DFT results

Task: estimate the r2SCAN0 result for rhombohedral Sr6ScAl(BO3)6 (space group R-3, no. 148).
Answer: mean atomic volume 11.6 Å³ per atom

Task: estimate the r2SCAN+U result for triclinic CuCd2(PO4)2 (space group P-1, no. 2).
Answer: mean atomic volume 12.6 Å³ per atom
Experiment gives it a volume of 12.51 Å³/atom (295 K, diffraction).

Task: estimate the HSE06 result for tetragonal Al2WO6 (space group P42/mnm, no. 136).
Answer: mean atomic volume 9.6 Å³ per atom

Task: estimate the r2SCAN result for Y4CoGe8 (space group Pmm2).
Answer: mean atomic volume 20.2 Å³ per atom

Q: What does r2SCAN give for tetragonal CdBeO2 (space group I-42d, no. 122)?
A: The mean atomic volume is 10.3 Å³ per atom.

Task: estimate the r2SCAN result for monoclinic La6In11NbO28 (space group C2, no. 5).
Answer: mean atomic volume 15.1 Å³ per atom

Q: What does r2SCAN give for KNb6Se8 (space group P-6)?
A: The mean atomic volume is 20.9 Å³ per atom.

Task: estimate the r2SCAN+rVV10 result for rhombohedral Ir7Pt (space group R-3m, no. 166).
Answer: mean atomic volume 14.2 Å³ per atom

Q: What does r2SCAN+rVV10 give for monoclinic SbS2 (space group P21, no. 4)?
A: The mean atomic volume is 24.1 Å³ per atom.

Q: What does HSE06 give for triclinic La9ErO15 (space group P1, no. 1)?
A: The mean atomic volume is 16.0 Å³ per atom.

Task: estimate the r2SCAN result for bcc Tb.
Answer: mean atomic volume 32.6 Å³ per atom
In the lab, it shows a volume of 32.48 Å³/atom (diffraction).

Q: What does r2SCAN give for tetragonal KPb4Se5 (space group I4/m, no. 87)?
A: The mean atomic volume is 29.5 Å³ per atom.

Task: estimate the r2SCAN+rVV10 result for hexagonal Ba3BiBO3 (space group P63/mmc, no. 194).
Answer: mean atomic volume 24.9 Å³ per atom

Task: estimate the r2SCAN result for monoclinic Sc2AlN (space group C2/c, no. 15).
Answer: mean atomic volume 16.1 Å³ per atom

Q: What does HSE06 give for orthorhombic ZnIn2SnO6 (space group Ibca, no. 73)?
A: The mean atomic volume is 12.3 Å³ per atom.

Q: What does r2SCAN give for orthorhombic ScFeAl (space group Amm2, no. 38) (treated as non-magnetic)?
A: The mean atomic volume is 15.4 Å³ per atom.

Task: estimate the r2SCAN+rVV10 result for AgGaO2 (space group Pna21).
Answer: mean atomic volume 13.4 Å³ per atom
When it is measured, the volume is 13.59 Å³/atom (293 K, diffraction).

Task: estimate the r2SCAN result for monoclinic Sr3Ge2N2 (space group P21/m, no. 11).
Answer: mean atomic volume 22.3 Å³ per atom
Measurements on it find a volume of 22.34 Å³/atom (diffraction).

Q: What does r2SCAN+U give for monoclinic Ba3MoO6 (space group P21/c, no. 14)?
A: The mean atomic volume is 16.9 Å³ per atom.

Q: What does r2SCAN give for cristobalite-type BAsO4?
A: The mean atomic volume is 11.4 Å³ per atom.
Experimentally, it has a volume of 11.26 Å³/atom (diffraction).

Task: estimate the PBEsol result for monoclinic PbZrO4 (space group P2/c, no. 13).
Answer: mean atomic volume 13.1 Å³ per atom

Task: estimate the r2SCAN result for tetragonal Ti5Si4 (space group P41212, no. 92).
Answer: mean atomic volume 15.1 Å³ per atom

Q: What does HSE06 give for chalcopyrite CuGaSe2 (space group I-42d, no. 122)?
A: The mean atomic volume is 22.2 Å³ per atom.
As measured, it has a volume of 21.76 Å³/atom (293 K, diffraction).

Task: estimate the r2SCAN result for tetragonal SrAlGeF (space group P4/nmm, no. 129).
Answer: mean atomic volume 19.8 Å³ per atom